Calculated properties

1. rocksalt hafnium carbide: PBEsol (remark: without LO-TO splitting) highest zone-center phonon frequency 451 cm⁻¹
2. kotulskite (palladium monotelluride): PBEsol (remark: without LO-TO splitting) highest zone-center phonon frequency 185 cm⁻¹
3. vacancy-ordered double perovskite cesium tellurium iodide, pressurized to 2 GPa: LDA (remark: without LO-TO splitting) highest zone-center phonon frequency 182 cm⁻¹
4. BaScGeH in P-6m2: LDA (remark: without LO-TO splitting) highest zone-center phonon frequency 755 cm⁻¹
5. hexagonal MoTiN2 in P-6m2, lattice fixed to that of HfTiN2: PBEsol (remark: without LO-TO splitting) highest zone-center phonon frequency 590 cm⁻¹
6. rhombohedral TiSiC2 in R3m: PBEsol (remark: without LO-TO splitting) highest zone-center phonon frequency 755 cm⁻¹
7. antifluorite K2Se in Fm-3m: PBEsol (remark: without LO-TO splitting) highest zone-center phonon frequency 122 cm⁻¹
8. rocksalt cadmium oxide: PET-OMAD-S (machine-learned potential) (remark: without LO-TO splitting) highest zone-center phonon frequency 263 cm⁻¹ [lab value: highest zone-centre phonon 262 cm⁻¹ (rocksalt, infrared measurements)]
9. cubic rhenium trioxide in Pm-3m, pressurized to 5 GPa: MACE-MPA-0 (machine-learned potential) (remark: without LO-TO splitting) highest zone-center phonon frequency 745 cm⁻¹
10. B1 strontium selenide: LDA (remark: without LO-TO splitting) highest zone-center phonon frequency 143 cm⁻¹ [lab value: zone-centre TO phonon 141 cm⁻¹]
11. scheelite-type SrMoO4 in I41/a: PBEsol (remark: without LO-TO splitting) highest zone-center phonon frequency 881 cm⁻¹ [lab value: highest zone-centre phonon 886 cm⁻¹ (powder, FT-Raman)]
12. cubic Laves phase lanthanum dialuminide: PBEsol (remark: without LO-TO splitting) highest zone-center phonon frequency 330 cm⁻¹
13. AlB2-type ZrB2 in P6/mmm, -0.8% biaxial strain in the (11-20) plane: PET-OMat-S (machine-learned potential) (remark: without LO-TO splitting) highest zone-center phonon frequency 771 cm⁻¹
14. pyrite-type ruthenium disulfide: PET-OMAD-S (machine-learned potential) (remark: without LO-TO splitting) highest zone-center phonon frequency 420 cm⁻¹
15. rhombohedral CdHgS2 in R3m: PET-OMAD-S (machine-learned potential) (remark: without LO-TO splitting) highest zone-center phonon frequency 290 cm⁻¹
16. cubic zirconium carbide, pressurized to 2 GPa: PBE (remark: without LO-TO splitting) highest zone-center phonon frequency 426 cm⁻¹ [lab value: ZrC (Fm-3m) at ambient pressure: zone-centre TO phonon 13 THz (zone-centre optical mode, TO and LO not distinguished)]
17. ScAlN2 in P-4m2, -2.4% biaxial strain in the (001) plane: PBE (remark: without LO-TO splitting) highest zone-center phonon frequency 672 cm⁻¹
18. cassiterite (tin dioxide), (001) biaxial strain, ε = -3%: PBEsol+D3 (remark: without LO-TO splitting) highest zone-center phonon frequency 787 cm⁻¹ [lab value: unstrained SnO2 (rutile, P42/mnm): highest zone-centre phonon 779.5 cm⁻¹ (powder, 80 K, Raman spectroscopy)]
19. CaF2-type cobalt disilicide, +2% uniaxial strain parallel to [110]: r²SCAN (remark: without LO-TO splitting) highest zone-center phonon frequency 350 cm⁻¹
20. CsCl-type AuLu: PET-OMAD-S (machine-learned potential) (remark: without LO-TO splitting) highest zone-center phonon frequency 80 cm⁻¹
21. rhombohedral NaAs3 in R-3m: PET-OMat-S (machine-learned potential) (remark: without LO-TO splitting) highest zone-center phonon frequency 342 cm⁻¹
22. hexagonal close-packed silver, (0001) biaxial strain, ε = -0.5%: EAM (force field) (remark: without LO-TO splitting) highest zone-center phonon frequency 172 cm⁻¹
23. hexagonal yttrium oxide in P-3m1: PBEsol (remark: without LO-TO splitting) highest zone-center phonon frequency 504 cm⁻¹ [lab value: Y2O3 (Ia-3): highest zone-centre phonon 592 cm⁻¹ (powder, Raman)]
24. trigonal HfWN in P3m1: r²SCAN (remark: without LO-TO splitting) highest zone-center phonon frequency 564 cm⁻¹
25. antifluorite rubidium sulfide, pressurized to 2 GPa: PBEsol (remark: without LO-TO splitting) highest zone-center phonon frequency 176 cm⁻¹
26. HfTiNbN3 in I4mm: PBEsol (remark: without LO-TO splitting) highest zone-center phonon frequency 637 cm⁻¹
27. rocksalt lead sulfide: PBEsol (remark: without LO-TO splitting) highest zone-center phonon frequency 70 cm⁻¹ [lab value: highest zone-centre phonon 65.04 cm⁻¹ (300 K, zone-centre TO phonon)]
28. alpha-magnesium antimonide: r²SCAN (remark: without LO-TO splitting) highest zone-center phonon frequency 251 cm⁻¹
29. cubic boron nitride: PBEsol (remark: without LO-TO splitting) highest zone-center phonon frequency 1047 cm⁻¹ [lab value: highest zone-centre phonon 1054 cm⁻¹]
30. tetragonal Al2AsSb in P-4m2, -1.2% uniaxial strain parallel to [001]: PBEsol (remark: without LO-TO splitting) highest zone-center phonon frequency 354 cm⁻¹
31. ScAg2 in I4/mmm: PET-OMAD-S (machine-learned potential) (remark: without LO-TO splitting) highest zone-center phonon frequency 223 cm⁻¹
32. hexagonal titanium monosulfide in P-6m2: optB88-vdW (remark: without LO-TO splitting) highest zone-center phonon frequency 367 cm⁻¹